First-principles data

[DFT-HSE06] tetragonal V2CoIrSi2 (P-4m2), +1% [110] uniaxial strain: calculated energy gap = 1.21 eV
[HSEsol] rhombohedral HfTi2Cr2N5 (R3m), R3m atomic arrangement with 20% mixed pairs: calculated energy gap = 0.00 eV
[GW (G₀W₀@PBEsol)] rhombohedral Al7Sb5As2 (R3m): calculated energy gap = 1.26 eV
[TASK] tetragonal CsPbI3 (P4/mbm): calculated energy gap = 2.55 eV
[DFT-r2SCAN] cubic Rb2SiF6 (Fm-3m): calculated energy gap = 8.29 eV
[DFT-r2SCAN] ε-Ti2N (P42/mnm), sheared by +1.5% between the [110] and [001] axes: calculated energy gap = 0.00 eV
[HSEsol] rhombohedral SnSb2Te4 (R-3m), pressure: 1.5 GPa: calculated energy gap = 0.28 eV
[DFT-HSE06] Ba3Zr2O7 (Immm), on the lattice of Ba3Ti2O7: calculated energy gap = 4.99 eV
[LAK] SrPb2N2 (P-3m1), on the lattice of SrCa2N2: calculated energy gap = 0.25 eV
[SCAN] 1T-TaS2 (P-3m1): calculated energy gap = 0.00 eV
[DFT-HSE06] anatase TiO2 (I41/amd), sheared by +2.25% between the [001] and [110] axes: calculated energy gap = 3.70 eV; vs experiment: unstrained TiO2 (anatase, I41/amd): band gap 3.2 eV (bulk)
[M06-SX] rhombohedral BaNiCl6 (R-3m), pressure: 1 GPa: calculated energy gap = 1.45 eV
[HSE03] hexagonal Fe3SnTe2 (P63/mmc): calculated energy gap = 0.00 eV
[DFT (LDA)] D022 NbPd3: calculated energy gap = 0.00 eV
[DFT-HSE06] monoclinic Cs3Nb2S11 (C2/c): calculated energy gap = 2.42 eV
[PBEsol+DMFT] orthorhombic Ag4MnNiGe2S8 (Amm2): calculated energy gap = 0.00 eV
[HSE06@PBE] tetragonal CdZn2O3 (I-4m2): calculated energy gap = 1.72 eV
[DFT (LDA)] SrBaO4 (C2), on the lattice of SrCaO4: calculated energy gap = 2.91 eV
[TASK] triclinic C10H34N4Li2O22P4 (P-1): calculated energy gap = 5.13 eV
[B3LYP] cubic antiperovskite Ca3GeO (Pm-3m): calculated energy gap = 1.01 eV; vs experiment: Ca3GeO (Imma): band gap 0.8 eV (powder, diffuse reflectance)
[r²SCAN+SOC] monoclinic NiPtAg4Cu10 (Pm), -1.5% [001] uniaxial strain: calculated energy gap = 0.00 eV
[DD-r²SCANH] orthorhombic AlGaS2Se (Cmc21), ε_biax = +1.6% in the (010) plane, all other strains zero: calculated energy gap = 3.57 eV
[TASK] rhombohedral Y3ScO6 (R-3): calculated energy gap = 6.22 eV
[HSE06+D3(BJ)] C14H8Se2 (P21/c), +2% biaxial strain in the (100) plane: calculated energy gap = 3.18 eV